Computed values

Formula, Symmetry, Case, Method, Calculated energy gap [eV], experiment
Sc₂PbGe, "Pm, No. 6", -, HSE06, 0.0, -
LaZrCo₂Si₂, "P3̄m1, No. 164", -3% (0001) biaxial strain, HSE12s+SOC, 0.0, -
In₂SnBr₂I₂, "C2/m, No. 12", -, DD-RSH-CAM, 1.7, -
CdAl₂Se₄, "I4̄2m, No. 121", -, LDA, 1.7, "CdAl2Se4 (I-4): band gap 2.95 eV (single crystal, 295 K, transmittance and reflectance)"
AgZn₂Ga, "R3m, No. 160", +2.25% [11̄00]/[112̄0] shear strain, r²SCAN, 0.0, -
TlMgInCl6, P312, -, PBEsol, 3.2, -
Ta₃Se₂, "I4/mmm, No. 139", -, HISS, 0.0, -
KAlSbH, R3m, +1% biaxial strain in the (0001) plane, M06-2X, 4.1, -
Cs2Ge2O3, R-3m, on the lattice of Cs2Sn2O3, HSE06, 1.2, -
CdPb₂As₂, "R3̄m, No. 166", fixed CdSn₂As₂ cell, r2SCAN+rVV10+SOC, 0.0, -
Li₂CdI₄, "I4̄2m, No. 121", -, B3LYP+SOC, 4.0, -
B2 PdAl, "Pm3̄m, No. 221", +2.4% biaxial (001) strain at constant perpendicular cell length, HISS, 0.0, -
WTiMo₂Te₈, "Pmm2, No. 25", P = 1 GPa, HSE03+SOC, 0.0, -
chalcopyrite CuGaS₂, -, -, evGW0@PBEsol, 1.9, "band gap 2.5 eV (10 K, free-exciton photoluminescence)"
HfSn₃Zr₄N₂, "Fmmm, No. 69", fixed HfTi₃Zr₄N₂ cell, rev-vdW-DF2, 0.0, -
ordered Hf₀.₇₅Ti₀.₂₅N, "Cmmm, No. 65", -, LDA, 0.0, -